Calculated properties

Compound, Space group, Case, experimental value, Method, Remark, Result
tetragonal WMoO6, No. 129, -, -, MS2, doubtful: it includes the strain energy of another functional's geometry, formation energy -2.06 eV per atom
K4Fe2O5, P21/c, -, -, PBE+U, -, highest spin moment of any atom 4.110 Bohr magnetons
MgZnSe2, P3m1, +0.8% biaxial strain in the (0001) plane, -, DFT-PBEsol, -, lattice parameter a 4.118 angstrom; cell length c 6.671 angstrom; ρ 4.196 g/cc; mean nearest-neighbor separation 2.481 angstrom; shortest Mg–neighbor distance in the first coordination shell 2.536 angstrom; largest Mg–ligand distance in the first coordination shell 2.585 angstrom
trigonal YGaAlN3, No. 156, -, -, DFT-PBE, -, hole effective mass (harmonic mean over directions) 1.092 mₑ
α-aluminium oxide, -, -, volume 8.50 Å³/atom (diffraction), MACE-MPA-0 (machine-learned potential), -, mean atomic volume 8.7 Å3/atom
monoclinic Ta2Nb2AsP3, No. 5, uniaxially strained by -1% along [100], -, DFT (LDA), -, theoretical energy gap 0.00 eV
In2Al2N3As, Cm, -2.4% uniaxial strain along [010], -, DFT (LDA), -, energy relative to the unstrained structure 3.816 meV/atom; uniaxial stress (tension positive) -3.285 GPa
rhombohedral LaYAl2O6, No. 155, uniaxially strained by -3% along [0001], -, DFT-PBE, -, lattice parameter a 5.393 angstrom; cell length c 12.61 angstrom; ρ 5.925 g/cc; mean nearest-neighbor separation 1.996 angstrom; shortest La–neighbor distance in the first coordination shell 2.410 angstrom; largest La–ligand distance in the first coordination shell 2.410 angstrom